First-principles data

1. Ti$_{3}$Ba$_{5}$O$_{11}$ in Imm2, #44: hybrid DFT (HSE06) theoretical E$_{g}$^dir 3.73 eV
2. ZrCsF$_{5}$ in Imma, #74: hybrid DFT (HSE06) theoretical E$_{g}$^dir 8.81 eV
3. HgPbOCl$_{2}$ in Pmma, #51: hybrid DFT (HSE06) theoretical E$_{g}$^dir 3.43 eV, theoretical density 7.16 g/cm³, energy relative to competing phases 85 meV/atom
4. Cs$_{2}$SnO$_{3}$ (cesium stannate) in Cmcm, #63: hybrid DFT (HSE06) theoretical E$_{g}$^dir 4.28 eV
5. PtNiO$_{3}$ in R3c, #161: r²SCAN+U theoretical E$_{g}$^dir 1.54 eV
6. GaSi$_{8}$P in R3m, #160: hybrid DFT (HSE06) theoretical E$_{g}$^dir 1.94 eV
7. SrTlF$_{5}$ in P4/mmm, #123: DFT (r2SCAN) theoretical E$_{g}$^dir 2.49 eV
8. Ag$_{3}$NaO$_{2}$ in Ibam, #72: hybrid DFT (HSE06) theoretical E$_{g}$^dir 1.79 eV
9. HfLu$_{2}$CaO$_{6}$ in Pc, #7: r²SCANh theoretical E$_{g}$^dir 6.42 eV, theoretical band gap including spin-orbit coupling 6.37 eV, theoretical density 8.58 g/cm³, energy relative to competing phases 47 meV/atom
10. black orthorhombic cesium lead triiodide: hybrid DFT (HSE06) theoretical E$_{g}$^dir 2.32 eV, theoretical band gap including spin-orbit coupling 1.19 eV
11. HfBaLi$_{2}$Ge$_{2}$O$_{8}$ in P$\bar{3}$, #147: hybrid DFT (HSE06) theoretical E$_{g}$^dir 5.65 eV, theoretical density 5.77 g/cm³, energy relative to competing phases 17 meV/atom
12. rhombohedral cesium germanium trichloride: hybrid DFT (HSE06) theoretical E$_{g}$^dir 2.29 eV
13. TlBiTe2 in R-3m: DFT (r2SCAN) theoretical E$_{g}$^dir 0.66 eV
14. Pd$_{3}$Se$_{5}$Cl in P$\bar{1}$, #2: hybrid DFT (HSE06) theoretical E$_{g}$^dir 1.53 eV
15. SbSBr3Cl6 in R-3m: r²SCAN+D4 theoretical E$_{g}$^dir 1.58 eV
16. HgTl$_{6}$O$_{4}$ in P$\bar{3}$m1, #164: hybrid DFT (HSE06) theoretical E$_{g}$^dir 1.37 eV
17. β-bismuth monoiodide: hybrid DFT (HSE06) theoretical E$_{g}$^dir 1.25 eV, theoretical band gap including spin-orbit coupling 0.00 eV; vs experiment: band gap = 0.09 eV (ARPES), band gap = 0.12 eV (at 316 K, by angle-resolved photoemission, on a single crystal)
18. ordered Mg$_{0.75}$Cd$_{0.25}$S in Pmn2$_{1}$, #31: hybrid DFT (HSE06) theoretical E$_{g}$^dir 3.86 eV, theoretical density 2.79 g/cm³, energy relative to competing phases 10 meV/atom
19. Lu2Bi2Hf3S12 in C2/m: hybrid DFT (HSE06) theoretical E$_{g}$^dir 2.14 eV
20. CsScSe$_{2}$O$_{8}$ in P$\bar{3}$m1, #164: hybrid DFT (HSE06) theoretical E$_{g}$^dir 6.05 eV, theoretical density 3.31 g/cm³
21. Rb$_{6}$O$_{2}$Br$_{4}$ in R$\bar{3}$c, #167: hybrid DFT (HSE06) theoretical E$_{g}$^dir 2.33 eV
22. SrBaSbH in Cmcm, #63: hybrid DFT (HSE06) theoretical E$_{g}$^dir 1.15 eV, theoretical density 4.51 g/cm³
23. FeBaLiSe$_{3}$ in C2/m, #12: hybrid DFT (HSE06) theoretical E$_{g}$^dir 2.27 eV, theoretical density 4.61 g/cm³
24. LiOH (lithium hydroxide) in P1, #1: hybrid DFT (HSE06) theoretical E$_{g}$^dir 6.52 eV
25. orthorhombic zinc germanium nitride: r²SCANh theoretical E$_{g}$^dir 3.13 eV, theoretical density 6.12 g/cm³, energy relative to competing phases -231 meV/atom; vs experiment: band gap = 3.3 eV (orthorhombic, direct)
26. GeTa$_{2}$O$_{6}$ in Pmn2$_{1}$, #31: hybrid DFT (HSE06) theoretical E$_{g}$^dir 2.44 eV
27. Zn$_{4}$Li$_{6}$O$_{7}$ in R3, #146: hybrid DFT (HSE06) theoretical E$_{g}$^dir 3.97 eV
28. SrMgF$_{4}$ (strontium magnesium fluoride) in Cmc2$_{1}$, #36: hybrid DFT (HSE06) theoretical E$_{g}$^dir 9.15 eV
29. Li$_{2}$CO$_{3}$ (lithium carbonate) in C222$_{1}$, #20: PBE0 theoretical E$_{g}$^dir 8.50 eV, theoretical density 2.06 g/cm³, energy relative to competing phases 15 meV/atom; vs experiment: Li2CO3 (C2/c): optical gap = 7.5 eV (roughly, between 7.1 and 7.6 eV by the onset's assumed shape, at 295 K, by reflection electron energy loss spectroscopy), density = 2.111 g/cm³ (given as specific gravity)
30. CaZnOS (calcium zinc oxysulfide) in P6$_{3}$mc, #186: r²SCANh theoretical E$_{g}$^dir 4.07 eV, theoretical density 3.70 g/cm³, energy relative to competing phases 4 meV/atom; vs experiment: band gap = 4.27 eV (powder, diffuse reflectance), density = 3.66 g/cm³ (hexagonal, calculated from lattice parameters)
31. Sm$_{2}$BaO$_{4}$ in Cmcm, #63: hybrid DFT (HSE06) (remark: 4f levels left out) theoretical E$_{g}$^dir 4.21 eV
32. AlRbC$_{4}$ in P6$_{2}$22, #180: hybrid DFT (HSE06) theoretical E$_{g}$^dir 5.27 eV